Calculated properties

formula & symmetry & system & observed & theory & remark & result \\
\hline
ZrTaN$_3$ (zirconium tantalum nitride) & Pnma & (100) facet, t$_{film}$ = 5.7 Å & - & DFT-HSE06 & - & calculated band gap E$_g$ 2.2 eV \\
cubic dicesium uranium hexabromide & Fm3̄m, No. 225 & - & - & DFT-PBEsol & - & volume per atom 37 Å3/atom \\
WCo$_4$ intermetallic & I4/m & - & - & DFT-r2SCAN & - & total magnetic moment per atom 1.0 μB/atom \\
Mg$_3$WRh$_4$ intermetallic & I4/mmm & - & - & r²SCAN-L & doubtful: it includes the strain energy of another functional's geometry & formation energy from the elements -0.4 eV/atom \\
Ti$_2$WCu$_4$Al intermetallic & P2$_1$/m & (010) facet, t$_{film}$ = 8.3 Å & - & rev-vdW-DF2 & - & density of states N(E) averaged over approximately E$_F$ ± 0.2 eV 0.704 states/eV per atom \\
CoCu$_5$Pd$_3$ intermetallic & Imm2 & - & - & MACE-MPA-0 (machine-learned potential) & - & G$_H$ 49.42 GPa; E$_{VRH}$ 132.9 GPa; highest Γ-point phonon frequency of the simulation cell 205.6 cm^-1; mixing enthalpy with respect to I4/mmm CoPd$_8$ and I4/mmm CoCu$_8$ -77.12 meV/atom; Poisson's ratio (Voigt–Reuss–Hill average) 0.345; polycrystalline longitudinal sound velocity 4.634 km s⁻¹ \\
La$_2$PdCu$_3$Zn$_4$ intermetallic & P$\bar{4}$m2 & Co-on-Cu substitution ($\mathrm{Co_{Cu}}$) (5-fold site), 1 out of 12 & - & DFT-r2SCAN & - & substitution energy 0.6 eV \\
wolframite-type GaTaO$_4$ & - & Na-on-Ga substitution ($\mathrm{Na_{Ga}}$), 1 out of 4 & undoped GaTaO4 (P2/c): band gap = 4.61 eV (powder, diffuse reflectance) & DFT-HSE06 & - & calculated largest energy gap near the Fermi level 3.531 eV; calculated energy gap between occupied and unoccupied states 0.217 eV; net magnetic moment of the simulation cell (spin only) 2 μ_B; max. atomic spin moment m$_s$ 0.457 μ_B \\
YRe$_4$Si$_2$ (yttrium rhenium silicide) & P4$_2$/mnm & (001) facet, t$_{film}$ = 10.3 Å & - & SG4 & doubtful: it includes the strain energy of another functional's geometry & surface energy γ 3.1 J m-2 \\
ordered Ge$_{0.25}$Si$_{0.75}$ & P31m & neutral Ge vacancy defect ($\mathrm{Vac_{Ge}}$) (site 2 of 2), 72-site supercell & - & DFT-PBEsol & - & calculated energy gap between occupied and unoccupied states 0.000 eV \\
D019 Ti$_3$Sn & P6$_3$/mmc & Pt-on-Sn substitution ($\mathrm{Pt_{Sn}}$), 16.7% Pt doping & - & HSEsol & doubtful: the average over energy may be far from the value at the Fermi level itself, and can even change the other way & density of states N(E) averaged over approximately E$_F$ ± 0.4 eV 0.660 states/eV per atom \\
PtCu$_3$ intermetallic & Pm$\bar{3}$m & Ca-on-Cu substitution ($\mathrm{Ca_{Cu}}$), 1 out of 24 & - & rev-vdW-DF2 & - & density of states N(E) averaged over approximately E$_F$ ± 0.4 eV 0.377 states/eV per atom \\
MgLaNi$_2$Si$_2$ (magnesium lanthanum nickel silicide) & P$\bar{3}$m1 & - & - & DFT-r2SCAN & - & density of states N(E) averaged over approximately E$_F$ ± 0.4 eV 0.572 states/eV per atom \\
Pd$_3$In intermetallic & Pm$\bar{3}$m & Ag-on-In substitution ($\mathrm{Ag_{In}}$), 1 out of 8 & - & DFT-PBEsol & - & cell length a 3.963 Å; mean dopant–neighbour distance over the 12 closest atoms 2.802 Å; volume change per atom -0.493 % \\
WMo$_{10}$ intermetallic & C2/m & (100) facet, t$_{film}$ = 9.5 Å & - & DFT-PBEsol & - & work function Φ 4.4 eV \\
Rb$_4$AuI$_2$Cl & P2/m & S-on-Cl substitution ($\mathrm{S_{Cl}}$), 1 out of 4 & - & WC & doubtful: it includes the strain energy of another functional's geometry & substitution energy 3.4 eV \\